Calculated properties

Compound & Space group & Theory & Result & measured \\
\hline
ScN & P63/mmc & r2SCAN & net magnetic moment μ 0.00 μ_B/atom & - \\
tetragonal Pt3LaSi & P4mm & r2SCAN & ρ_calc 13.28 g/cc; density of states at the Fermi level 0.62 per eV per atom & - \\
trigonal Sr3H4S5 & P-3m1 & r²SCAN+rVV10 & net magnetic moment μ 0.00 μ_B/atom & - \\
cubic Zn2LuLa & Fm-3m & r2SCAN & ρ_calc 7.75 g/cc; decomposition energy ΔEd (compound minus competing phases) 42 meV atom⁻¹; cohesive energy 3.11 eV atom⁻¹; density of states at the Fermi level 1.14 per eV per atom & - \\
trigonal AuBaLiS2 & P3m1 & r²SCAN+rVV10 & ρ_calc 5.93 g/cc; cohesive energy 4.09 eV atom⁻¹ & - \\
Ti4Au2C2N & P-3m1 & r2SCAN & atomic volume 12.5 Å^3/atom & - \\
monoclinic Al2BP3O12 & C2 & r2SCAN & ρ_calc 2.10 g/cc; cohesive energy 5.90 eV atom⁻¹ & - \\
rhombohedral NbGaF6 & R-3 & G0W0 with spin-orbit coupling & calculated energy band gap 6.74 eV & - \\
monoclinic TaHf2YO8 & P2/c & r2SCAN & net magnetic moment μ 0.00 μ_B/atom & - \\
rhombohedral cerium tantalum nitride (CeTaN3) & R3c & HSE06 & calculated min. direct gap 2.10 eV & - \\
pirquitasite (AZTS) & I-4 & r2SCAN & atomic volume 23.0 Å^3/atom & - \\
BaHg2Tl2 & I4/mmm & r2SCAN & enthalpy of formation -0.38 eV atom⁻¹ & - \\
trigonal K2H & P-3m1 & phonons alone in r²SCAN, at 300 K & electron MFP at room temperature from r²SCAN 42.0 nm & - \\
hexagonal AlY2Si3 & P6/mmm & r²SCAN with the coupling to phonons & Sommerfeld constant γ from r2SCAN 11.73 mJ/(mol K²) & - \\
tetragonal InAuMg & P42/mmc & r2SCAN & solar absorptance of a flat surface 22 %; quasi-static Q_LSPR (−ε1/ε2) at 633 nm 1.11; reflectance at 633 nm 73 %; light transmittance τv of a layer of thickness 10 nm under daylight illumination 30 %; reflectance difference between polarizations at 633 nm 4 points & - \\
rhombohedral BaSbO3Se & R-3 & r2SCAN & enthalpy of formation -1.92 eV atom⁻¹ & - \\
tetragonal ZnPbAg2S4 & I-4 & HSE06 & calculated min. direct gap 0.65 eV & - \\
orthorhombic SnIn7Ca & Cmmm & r2SCAN & atomic volume 26.3 Å^3/atom & - \\
orthorhombic HgPd2 & Immm & phonons alone in PBEsol, at 300 K & electron mean free path at room temperature 37.5 nm & - \\
K2PtZnO & I4mm & HSE06 & calculated min. direct gap 1.95 eV & - \\
rhombohedral TaLiO2 & R3m & r2SCAN & ε_inf 7.30; frequency of the softest optical mode at the Brillouin-zone center 190 cm-1; highest phonon frequency at Γ with the non-analytical term correction 719 cm-1 & - \\
orthorhombic Zn2Cu2NiCa & Amm2 & r2SCAN & net magnetic moment μ 0.00 μ_B/atom & - \\
K2SiP2 & Ibam & r2SCAN & ρ_calc 2.06 g/cc; decomposition energy ΔEd (compound minus competing phases) -107 meV atom⁻¹; cohesive energy 3.24 eV atom⁻¹ & - \\
orthorhombic Ca2NaAs3 & Cmcm & r²SCAN+rVV10 & atomic volume 25.6 Å^3/atom & - \\
hexagonal LaBN2 & P-6 & HSE06 & calculated energy band gap 1.59 eV & - \\
cubic Be4Cu3Pt & Im-3m & PBEsol with the coupling to phonons & Sommerfeld constant γ 8.86 mJ/(mol K²) & - \\
tetragonal Cd2Sr3 & P4/mbm & r2SCAN & atomic volume 38.5 Å^3/atom & - \\
LiZrCuP2 & P3m1 & PBE & calculated energy band gap 0.00 eV & - \\
monoclinic Bi2Cl & C2/m & r²SCAN+D4 & highest nuclear quadrupole resonance frequency of ²⁰⁹Bi 272.0 MHz & - \\
BaYInTe3 & Imm2 & PBE & atomic volume 37.5 Å^3/atom & - \\
orthorhombic AuAgSe & Cmme & r2SCAN & electron band mass 0.20 mₑ & - \\
orthorhombic silicon diphosphide (SiP2) & Pnnm & r2SCAN & atomic volume 16.1 Å^3/atom & SiP2 (Pa-3): volume = 15.28 Å³/atom (diffraction) \\